DFT results

Calculations on Ga₃AlPN₃ (Pm) (-1.6% uniaxial strain along [100]) with DFT-PBEsol yield an energy relative to the unstrained structure of 2.876 meV atom⁻¹ and a tension-positive uniaxial stress of -4.383 GPa.

Calculations on potassium thallium tantalum oxide (KTl₂TaO₄) (Cm) with DFT-PBEsol (remark: without LO-TO splitting) yield a highest phonon wavenumber at q = 0 (without LO–TO splitting) of 834 cm⁻¹.

Calculations on ZrTiSe2Te2 (P3m1) (+1% uniaxial strain along [11-20], other dimensions held) with HSE06+D3(BJ) yield a calculated band gap of 0.0 eV.

With optB86b-vdW, we obtain for InGa₂BAs₃P (Cm) (remark: doubtful: it includes the strain energy of another functional's geometry) a ΔH_f of -0.1 eV/atom.

With DFT (LDA), we obtain for 1T-vanadium diselenide (P-3m1) (+2% uniaxial strain along [0001]) (remark: doubtful) an energy relative to the unstrained structure of 0.487 meV atom⁻¹ and a tension-positive uniaxial stress of 0.694 GPa.

With DFT-HSE06, we obtain for sodium calcium hafnium telluride (Na₂CaHfTe₄) (P2/m) (-2.4% biaxial strain in the (001) plane) (remark: without LO-TO splitting) a highest phonon wavenumber at q = 0 (without LO–TO splitting) of 220 cm⁻¹.

With DFT-HSE06, we obtain for ordered In₀.₂₅Ga₀.₇₅P₀.₂₅As₀.₇₅ (P3m1) a ΔH_f of -0.4 eV/atom.

Calculations on trirutile magnesium tantalate (-1.6% uniaxial strain along [110]) with DD-RSH-CAM yield a calculated band gap of 5.6 eV. When MgTa2O6 (P42/mnm) is measured, the optical gap is 4.28 eV (at an unstated temperature, from the absorption edge in transmission, on a single crystal).

With DFT-HSE06, we obtain for palladium nickel silicide (PdNiSi₂) (Cm) a mean density of states in a window of roughly ±0.2 eV centred on E_F of 0.343 states/eV per atom and a mean Fermi speed of 7.016 10⁵ m/s.

Calculations on MnP-type palladium monosilicide (Pnma) (-2.4% uniaxial strain along [001]) with DFT-PBEsol (remark: without LO-TO splitting) yield a highest phonon wavenumber at q = 0 (without LO–TO splitting) of 384 cm⁻¹.

With vdW-DF-cx, we obtain for calcium magnesium selenide (CaMg₃Se₄) (Cm) (-2.4% uniaxial strain along [010]) a V/N of 29 A^3/atom.

Calculations on ordered Ga₀.₄Al₀.₆N (Imm2) (at 5 GPa) with PET-OMat-S (machine-learned potential) yield an average κ_L at room temperature of 101.1 W/(m·K) and a mean phonon thermal conductivity κ_ph at room temperature, excluding phonon-isotope scattering of 107.1 W/(m·K).

Calculations on Al₈C₂S₇O (Cm) with DFT-HSE06 yield an average distance between O and its 3 nearest neighbours of 1.893 Å and an average distance between S and its 3 nearest neighbours of 2.284 Å.

With CAM-B3LYP, we obtain for RbPtO₆I (P312) a calculated E_g^dir of 7.024 eV.

With GAM, we obtain for A15 V₃Al a ΔH_f of -0.2 eV/atom.

With HSE12+SOC, we obtain for titanium tungsten carbide (Ti₃WC₄) (R-3m) a mean density of states in a window of roughly ±0.2 eV centred on E_F of 0.154 states/eV per atom.

With PET-OMAD-S (machine-learned potential), we obtain for magnesium zinc sulfide (MgZn₂S₃) (P3m1) (at 1 GPa) a V/N of 20 A^3/atom.

With r2SCAN+D3(BJ)-ATM, we obtain for sodium thallium tantalum selenide (Na₂TlTaSe₄) (I-42m) (remark: without LO-TO splitting) a highest phonon wavenumber at q = 0 (without LO–TO splitting) of 272 cm⁻¹.

Calculations on As₂SSe₂ (C2/m) with PET-OMat-S+D3(BJ) (machine-learned potential) yield a V/N of 22 A^3/atom.

With v2-sregTM, we obtain for sodium lithium tantalum oxide (NaLi₂TaO₄) (C2/m) a calculated band gap of 3.3 eV.

With DFT-r2SCAN, we obtain for NiCu₃ intermetallic (P4/mmm) an in-plane ρλ product of 6.600 10⁻¹⁶ Ω m², a product of resistivity and electron mean free path along the c direction of 8.408 10⁻¹⁶ Ω m² and a ΔE relative to I4/mmm of 0.24 meV atom⁻¹.

With DFT-HSE06, we obtain for francium yttrium selenide (FrYSe₂) (R-3m) a V/N of 33 A^3/atom.

With DFT-r2SCAN, we obtain for Au₂CuAl intermetallic (P4/mmm) (on the lattice of Pt2CuAl) an in-plane ρλ product of 7.981 10⁻¹⁶ Ω m² and a product of resistivity and electron mean free path along the c direction of 8.093 10⁻¹⁶ Ω m².

With r2SCAN+rVV10, we obtain for W3NbMo2Ru3Ni3 (P-1) a mixing energy relative to WMoRuNi and WNbRuNi in the Pmmm structure of -4.577 meV atom⁻¹.

With LAK, we obtain for magnesium molybdenum selenide (MgMoSe₄) (P2/c) (remark: doubtful: it includes the strain energy of another functional's geometry) a ΔH_f of -0.5 eV/atom.

Calculations on NbCo₂Zn intermetallic (Fm-3m) (+2.4% biaxial strain in the (001) plane, other dimensions held) with DFT (LDA) yield a magnetic moment per atom of 0.1 μB per atom.

Calculations on sodium thallium iron sulfide (NaTlFe₂S₄) (Cm) with DFT (LDA) (remark: not the ground state; doubtful) yield a V/N of 19 A^3/atom.

With DFT-r2SCAN, we obtain for AuZn₃ intermetallic (P6₃/mmc) (on the lattice of PdZn3) a calculated band gap of 0.0 eV. Measurements on unstrained AuZn3 (primitive cubic, Pm-3n) find a band gap of 0 eV (a metal, no gap).

With PET-OMat-S (machine-learned potential), we obtain for scandium cobalt iridium boride (ScCoIr₂B₂) (Cccm) a V/N of 12 A^3/atom.

Calculations on β-zirconium monosilicide (Cmcm) with DFT-r2SCAN yield a V/N of 18 A^3/atom. In experiments on it, the volume is 17.49 Å³/atom (diffraction).

With DFT-r2SCAN, we obtain for Nb2AlC (R-3m) a lowest zone-center optical phonon frequency (negative if imaginary) of 159.9 cm⁻¹.

With PET-MAD-S 1.6 (machine-learned potential), we obtain for VRuPtPd intermetallic (Pmmm) (remark: without LO-TO splitting) a highest phonon wavenumber at q = 0 (without LO–TO splitting) of 234 cm⁻¹.